Calculated properties

When ordered AlP0.75As0.25 (Pmm2, orthorhombic) is calculated with GFN1-xTB (tight binding), the volume is 21.4 Å³ per atom.
We ran rev-vdW-DF2 on ordered PbS0.25Se0.75 (Pmm2, orthorhombic) (initial symmetry Pm) and found that its volume is 28.7 Å³ per atom.
We ran MACE-MPA-0 (machine-learned potential) on TaAl2 (P6_222, hexagonal) and found that its volume is 16.6 Å³ per atom.
When ordered Ge0.125Si0.875 (C2/m, monoclinic) ((010)-plane biaxial strain: +0.75%) is calculated with r²SCAN, the volume is 20.6 Å³ per atom.
We ran PBEsol on fluorite-type CuAl2 (Fm-3m) and found that its volume is 15.6 Å³ per atom. Experiment gives CuAl2 (I4/mcm) a volume of 14.96 Å³/atom (diffraction).
We ran PBE on MoP (P-6m2, hexagonal) and found that its volume is 14.6 Å³ per atom. Experimentally, it has a volume of 14.35 Å³/atom (diffraction).
When body-centered cubic Nb is calculated with CHGNet 0.3.0 (machine-learned potential), the volume is 18.5 Å³ per atom. Experiment gives Nb (Im-3m) a volume of 18.56 Å³/atom (diffraction).
When GeO2 (C2221) is calculated with PET-OMAD-S (machine-learned potential), the volume is 16.3 Å³ per atom. As measured, GeO2 (P42/mnm) has a volume of 9.26 Å³/atom (diffraction).
When cubic PbTiO3 (at p = 10 GPa) is calculated with LDA, the volume is 11.2 Å³ per atom. Experiment gives PbTiO3 (P4mm) at ambient pressure a volume of 12.62 Å³/atom (298 K, diffraction).
We ran r2SCAN+rVV10 on ordered PbZr0.5Ti0.5O3 (P4/mmm, tetragonal) (at p = 9 GPa) and found that its volume is 12.7 Å³ per atom.
We ran PBEsol on ordered KTa0.5Nb0.5O3 (Pm, monoclinic) and found that its volume is 12.7 Å³ per atom.
We ran LDA on AgSnN (P63mc) and found that its volume is 15.5 Å³ per atom.
We ran MACE-MPA-0 (machine-learned potential) on Cd2STe (R-3m) and found that its volume is 24.8 Å³ per atom.
We ran PET-MAD-S 1.6 (machine-learned potential) on Zn (Fmmm, orthorhombic) (remark: doubtful: it relaxed to a cell whose proportions differ from the given one's by over 8%) and found that its volume is 15.2 Å³ per atom. Measurements on Zn (P63/mmc) find a volume of 15.21 Å³/atom (diffraction).
When ordered Si0.5Ge0.5 (I-4m2, tetragonal) is calculated with GFN1-xTB (tight binding), the volume is 17.9 Å³ per atom.
When V2Ir3Cu3 (P-4m2) (at 5 GPa) is calculated with PBEsol, the volume is 12.6 Å³ per atom.
We ran LDA on SrPbH4 (P-6m2, hexagonal) and found that its volume is 12.0 Å³ per atom.
We ran PBE on Co3Ni3Cd2C2 (P4mm, tetragonal) and found that its volume is 11.4 Å³ per atom.
We ran r²SCAN on Si6Ge3CSn2 (Cm) (-2.25% biaxial strain in the (001) plane) and found that its volume is 20.4 Å³ per atom.
We ran r²SCAN on ZrTa4C5 (C2/m, monoclinic) ((001)-plane biaxial strain: +2.4%) and found that its volume is 11.9 Å³ per atom.
When B2 RuAl (Pm-3m, cubic) (uniaxial strain ε = -4.5% along [001]) is calculated with PET-OMAD-S (machine-learned potential), the volume is 13.0 Å³ per atom. In experiments on unstrained RuAl (Pm-3m), the volume is 13.39 Å³/atom (diffraction).
When TiSiC2 (P6_3mc, hexagonal) is calculated with PBE, the volume is 11.9 Å³ per atom.
We ran r2SCAN+rVV10 on rock-salt YSe (Fm-3m, cubic) ((001)-plane biaxial strain: -3%) and found that its volume is 22.4 Å³ per atom. In the lab, unstrained YSe (Fm-3m) shows a volume of 23.19 Å³/atom (diffraction).
When CsRbSbTlCl6 (F-43m, cubic) is calculated with PBEsol, the volume is 34.5 Å³ per atom.
We ran r2SCAN+D3(BJ) on CuSe2NbO7 (Cmcm, orthorhombic) and found that its volume is 13.1 Å³ per atom.
We ran LDA on ordered K0.5Rb0.5Au (Fm-3m, cubic) ((001)-plane biaxial strain: -2.4%) and found that its volume is 27.5 Å³ per atom.
We ran PET-OMAD-S (machine-learned potential) on Cu2CdGeTe4 (I-4, tetragonal) and found that its volume is 28.2 Å³ per atom.
When LaTaO4 (I-4m2) (-0.5% uniaxial strain along [110]) is calculated with optB88-vdW, the volume is 16.5 Å³ per atom. Experimentally, unstrained LaTaO4 (Cmc21) has a volume of 13.70 Å³/atom (diffraction).
We ran PBE on Mg3Mn6Ge5 (P6_3/m, hexagonal) and found that its volume is 16.2 Å³ per atom.
We ran PBE on PbB2SiO6 (R-3, rhombohedral) and found that its volume is 10.7 Å³ per atom.
When Mo2Re2SSe7 (P3m1) (at 4 GPa) is calculated with r2SCAN+D3(BJ), the volume is 18.6 Å³ per atom.
When Zr2Ti2VN5 (R-3m) (-0.8% biaxial strain in the (0001) plane) is calculated with PBE, the volume is 10.4 Å³ per atom.